Simulation summary

Within HSEsol, a (100)-oriented Sc5Co surface in C2/m, No. 12 (film thickness 15.2 Å) is found to have an E_vac − EF of 3.2 eV.
Cs2KCr3Te6 in C2/m, No. 12 was studied in DFT-PBEsol (remark: doubtful), where its conduction-band effective mass equals 0.28 m₀.
Sc substituting for Nb in 2H-NbSe2 in P63/mmc (25% Sc) was studied in r2SCAN+D3(BJ), where its a equals 3.475 Å, its avg. dopant–NN distance (6 neighbors) equals 2.689 Å and its relative change in mean atomic volume equals 1.937 %.
A Va_V[0] center in V2Pd in Fd-3m, No. 227 (24-atom simulation cell, Pd-rich chemical potentials) was studied in r2SCAN+D3(BJ)+SOC, where its defect formation energy equals 0.7 eV.
A Bi_Zr center in a sheet of ZrNbSe4 (1 out of 6) was studied in MACE-MPA-0 (machine-learned potential), where its energy of substitution equals 3.7 eV.
Within HISS, a Pb_Sb center (site 1 of 2) in Sc8SnSb5 in I-4, No. 82 (1 out of 10) (remark: doubtful: the cells may differ in a second way, such as a distortion that only some of them made, so their differences needn't come from the stated change) is found to have a DOS near EF (about ±0.4 eV) of 0.723 states/eV per atom.
The (11-20) surface of LuBiO2 in R-3m (5.1 Å film) was studied in DFT-r2SCAN, where its DOS near EF (about ±0.2 eV) equals 0.107 states/eV per atom.
Within DFT-HSE06, a Zn_Ag center in BaAg2F8 in I422, No. 97 (1 out of 6) is found to have a calculated width of the largest electronic gap close to EF of 2.099 eV, a calculated HOMO-LUMO energy gap ΔEHL of 2.099 eV, a net μ_spin per cell of 1 μ_B and a highest spin magnetic moment among all atomic sites of 0.301 μ_B.
tetragonal NaAlH4 was studied in DFT-HSE06, where its a equals 4.977 Å, its lattice constant c equals 11.05 Å, its crystallographic density Dx equals 1.310 g/cm³, its avg. NN distance rNN equals 1.759 Å and its closest atom–atom distance equals 1.632 Å. In the lab, NaAlH4 (I41/a) shows a = 5.021, c = 11.346 Å (diffraction) and a density of 1.28 g/cm³ (tetragonal).
Within DFT-PBEsol, a Va_Ge[0] center (site 2 of 3) in Ti4Nb4Si5Ge3 in Pm, No. 6 (calculated in a cell of 32 atoms) is found to have a DOS near EF (about ±0.4 eV) of 0.645 states/eV per atom.
Within EAM (force field), Pt2AuAg3 in P-3m1, No. 164 is found to have an elastic stiffness constant C44 of 31.22 GPa, a νH of 0.371, a speed of sound (longitudinal, polycrystalline) of 3.602 km s⁻¹, a polycrystalline shear wave velocity of 1.632 km s⁻¹ and a Debye temperature (elastic) of 217.8 K.
A neutral Co-on-Cu antisite (next to 3 Al, 2 Co, 2 Cu and 2 Ti) in Ti2CoCu3Al2 in Pm (32-atom cell, from the pure elements) was studied in DFT-PBEsol, where its defect formation energy equals -0.1 eV.
a (110)-oriented FeCo2Ni surface in P4mm, No. 99 (film thickness 7.0 Å) was studied in BEEF-vdW, where its magnetization M equals 1.7 μB per atom.
Within r2SCAN+rVV10+SOC, a (001)-oriented Hf2Ti2N3 surface in C2/m, No. 12 (film thickness 15.2 Å) is found to have a surface energy of 2.4 J m⁻².
Within HSE03, a (0001)-oriented Mg3Zr4 surface in P6_3/m, No. 176 (film thickness 5.0 Å) is found to have a calculated band gap Eg of 0.0 eV.
Co4FePtNi12 in P-1, No. 2 was studied in DFT-r2SCAN, where its cell volume per atom equals 11 Å³/atom.